[r2SCAN] hexagonal mercury sulfide (HgS) (space group No. 186): bulk modulus = 58 GPa; vs measured: HgS (cinnabar): bulk modulus = 19.4 GPa (isothermal, powder XRD)
[r2SCAN, for one domain at 0 K] trigonal lanthanum gallogermanate (La3Ga5GeO14) (space group No. 143): size of the longitudinal piezoelectric coefficient d along c = 0.1 pC/N
[r2SCAN+rVV10] orthorhombic Na5AsSe4Br2(0 3 1) slab (space group No. 38): surface energy = 0.34 J/m2
[r2SCAN] La6OsO12 (space group R-3): density = 6.63 g/cm³, energy above competing phases = 3 meV/atom, cohesive energy = 6.67 eV/atom
[r2SCAN] Na4TiO4 (space group P-1): shear modulus = 29 GPa, Young's modulus = 75 GPa
[r2SCANh] rhombohedral In6WO12 (space group No. 148): calculated least direct gap = 3.64 eV, calculated band gap with spin-orbit coupling = 3.63 eV, density = 7.63 g/cm³, energy above competing phases = 8 meV/atom
[r2SCAN] trigonal Y2HfN3 (space group No. 164): formation energy = -1.97 eV/atom
[r2SCAN] rhombohedral Ac6IrO12 (space group No. 148): formation energy = -3.06 eV/atom
[r2SCAN] triclinic CeHf7O16 (space group No. 2): shear modulus = 85 GPa, Young's modulus = 224 GPa
[r2SCAN] monoclinic TlThF5 (space group No. 14): density = 7.65 g/cm³, energy above competing phases = -6 meV/atom, cohesive energy = 5.52 eV/atom
[Boltzmann equation in the hybrid HSE06, with Sr's mass set to 300] SrV4O9 (space group P4/n), temperature: 300, mass of: Sr, mass: 300.0 (remark: without scattering by spins): lattice thermal conductivity along b at 300 K by the Boltzmann equation in HSE06, with one element's mass changed = 5.06 W/(m K), lattice thermal conductivity along c at 300 K by the Boltzmann equation in HSE06, with one element's mass changed = 2.30 W/(m K)
[r2SCAN] Dy5Se7 (space group C2/m): bulk modulus = 71 GPa
[r2SCAN] rhombohedral Ti3VMo (space group No. 160): density = 5.96 g/cm³, energy above competing phases = 8 meV/atom, cohesive energy = 4.92 eV/atom, states at Fermi level = 1.13 per eV per atom
[Boltzmann equation in r2SCAN+U] monoclinic ScV2O6 (space group No. 8) (remark: without scattering by spins): ratio of the best direction's lattice thermal conductivity to the worst's at 300 K by the Boltzmann equation in r2SCAN+U = 2.35, lattice thermal conductivity in r2SCAN+U at 300 K in the worst direction = 1.52 W/(m K), mean lattice thermal conductivity at 300 K by the Boltzmann equation in r2SCAN+U = 2.86 W/(m K)
[Boltzmann equation in r2SCAN] orthorhombic Mg2OSe (space group No. 59): share of the lattice thermal conductivity that is tunnelling between modes at 300 K by the Boltzmann equation in r2SCAN = 4.48 %, ratio of the best direction's lattice thermal conductivity to the worst's at 300 K by the Boltzmann equation in r2SCAN = 1.98, lattice thermal conductivity in its worst direction at 300 K by the Boltzmann equation in r2SCAN = 5.61 W/(m K), mean width of the phonons, as a share of their frequency, at 300 K by the Boltzmann equation in r2SCAN = 2.01 %, mean lattice thermal conductivity at 300 K by the Boltzmann equation in r2SCAN = 7.72 W/(m K), mean lattice thermal conductivity in r2SCAN at 300 K in grains of 20 nm = 4.15 W/(m K)
[r2SCAN] MgSbO3 (space group R3): density = 5.49 g/cm³, energy above competing phases = 162 meV/atom, cohesive energy = 4.54 eV/atom
[HSEsol] Cd3ZnTe4 (space group P-43m): calculated least direct gap = 1.64 eV, calculated band gap with spin-orbit coupling = 1.33 eV, density = 5.85 g/cm³, energy above competing phases = 7 meV/atom
[DD-r2SCANH with spin-orbit coupling] tetragonal AgInSnSe4 (space group No. 82): calculated band gap = 1.67 eV; vs measured: AgInSnSe4 (tetragonal): band gap = 0.94 eV
[r2SCAN+U, with HSE06's ε∞] triclinic Cu3MgV4O14 (space group No. 1): static dielectric constant = 8.2
[HSE06] coesite (silica) (space group No. 15): calculated least direct gap = 7.90 eV; vs measured: SiO2 (P42/mnm): optical gap = 8.75 eV (single crystal, 290 K, optical absorption threshold)
[r2SCAN+rVV10] double perovskite Sr2ScNbO6(1 1 -3) slab (space group No. 14): surface energy = 1.55 J/m2
[r2SCAN+rVV10] Rh3Te8 (space group R-3): net magnetic moment = 0.00 μB/atom
[r2SCAN] monoclinic In2HfS3 (space group No. 11): volume = 25.4 Å³/atom
[r2SCAN, from the Fermi surface] orthorhombic Ca3Au (space group No. 62): mean plasma frequency = 2.87 eV
[HSE06] Mg2SiSe4 (space group Pnma): calculated band gap = 3.08 eV
[HSE06] monoclinic CaLaAl3O7 (space group No. 4): volume = 13.1 Å³/atom
[r2SCAN] cubic Ni2InO4 (space group No. 227): contrast of the reflectance between polarisations at 633 nm = 0 points, mean ε2 of the transitions between bands from 800 to 2500 nm = 4.3, mean absorption of a small sphere in water from 700 to 1350 nm = 13.6 μm² per μm³, mean absorption of a small sphere in water from 400 to 700 nm = 9.4 μm² per μm³
[r2SCAN] y-yttrium disilicate(0 1 2) slab: surface energy = 1.22 J/m2
[HSE06, with r2SCAN's spin-orbit correction] rhombohedral Sb2TeSe2 (space group No. 166): calculated band gap in the photodiode = 0.50 eV
[AMSET without the carriers' screening of phonons (r2SCAN's bands fitted to HSE06's, without spin-orbit coupling)] MgZnSi2As4 (space group I-4), temperature: 600, bands: hse06, carriers: holes, doping: 19: Seebeck coefficient with 10¹⁹ holes per cm³ at 600 K by AMSET = 386 μV/K, peak power factor with holes at 600 K by AMSET = 31.8 μW/(cm K²), peak power factor with holes at 600 K by AMSET along the best axis = 33.0 μW/(cm K²), ratio of the best axis's peak power factor with holes at 600 K by AMSET to the worst axis's at that doping = 1.1, peak figure of merit with holes at 600 K for an assumed lattice = 0.90
[PBEsol, at 300 K with vibrations] orthorhombic Mg2Co5B4 (space group No. 55): volume at 300 K with vibrations by PBEsol = 9.35 Å³ per atom
[r2SCAN] Tb6Ni2Hg (space group Immm): ratio of the second-greatest to the greatest of the three principal plasma energies = 0.99, share of sunlight that a flat surface absorbs = 41 %, transmittance of daylight through a film 10 nm thick = 29 %, plasmonic quality −ε1/ε2 at 250 nm = 0.408, reflectance at 250 nm = 45 %, contrast of the reflectance between polarisations at 250 nm = 4 points